DFT results

| Crystal | Symmetry | System | Method | Remark | Atomic volume [A^3/atom] | expt. |
|---|---|---|---|---|---|---|
| FeCu7 intermetallic | Fm-3m, cubic | - | HSE | not the ground state | 12.2 | - |
| Sn2BiSbTe5 | P1, triclinic | - | PET-MAD-S 1.6 (machine-learned potential) | - | 34.7 | - |
| iron cobalt fluoride (FeCoF6) | R-3, rhombohedral | - | GGA-PBEsol | - | 12.5 | - |
| In2Se | P-3m1 | - | GGA-PBEsol | - | 26.2 | - |
| TiCoPtAl intermetallic | Pmma, orthorhombic | +0.75% uniaxial strain along [010] | SevenNet-0 (machine-learned potential) | - | 14.1 | - |
| 36H-silicon carbide | P3m1, trigonal | +4.5% uniaxial strain along [0001] | GGA-PBEsol | - | 10.7 | unstrained SiC (P3m1): volume = 10.33 Å³/atom (diffraction) |
| Ti3Pd5 intermetallic | P4/mmm, tetragonal | +1.2% uniaxial strain along [100] | EAM (force field) | - | 16.4 | - |
| dicobalt boride | I4/mcm, tetragonal | +2.4% biaxial strain in the (001) plane | GGA-PBEsol | - | 8.5 | unstrained Co2B (I4/mcm): volume = 8.85 Å³/atom (diffraction) |
| barium platinum germanide (BaPtGe3) | I4mm, tetragonal | - | SOGGA11 | - | 21.9 | volume = 21.31 Å³/atom (293 K, diffraction) |
| TiMoS2Te2 | P-6m2 | - | rev-vdW-DF2 | - | 21.6 | - |
| palladium gallium phosphide (Pd5GaP) | P4/mmm, tetragonal | - | r²SCAN | - | 14.8 | - |
| calcium tin sulfide (CaSn2S3) | P-3m1, trigonal | - | HSE | - | 24.4 | - |
| Al3B3Sb4As2 | P3m1, trigonal | - | AM05 | - | 21.6 | - |
| Si2HCl5 | P21/c, monoclinic | at 1 GPa | rVV10 | - | 23.5 | - |
| hcp iron | P63/mmc, hexagonal | spins up-up-down | GGA-PBEsol | - | 9.8 | Fe (Im-3m): volume = 11.77 Å³/atom (300 K, diffraction) |
| Ba4ZrTaRu2O12 | R-3m | +1% biaxial strain in the (0001) plane | r²SCAN | - | 14.5 | - |
| Ag5S2Cl | C2/m, monoclinic | - | r²SCAN | - | 20.4 | - |
| calcium yttrium selenide (Ca2YSe3) | P-3m1, trigonal | - | HISS | - | 25.0 | - |
| CrZn | P4/nmm | - | HSE | - | 12.8 | - |
| CdAg3 | Pm-3m | - | GGA-PBEsol | - | 17.4 | - |
| ordered InTe0.5Se0.5 | P-3m1, trigonal | - | vdW-DF-cx | - | 32.5 | - |
| PtPdSi | Amm2 | - | r²SCAN | - | 14.3 | - |
| Ga4TiO8 | C2/m | - | r²SCAN | - | 11.2 | - |
| C10H4Bi2S2 | P21/c, monoclinic | -1% biaxial strain in the (001) plane | HSE06+D3(BJ) | - | 13.4 | - |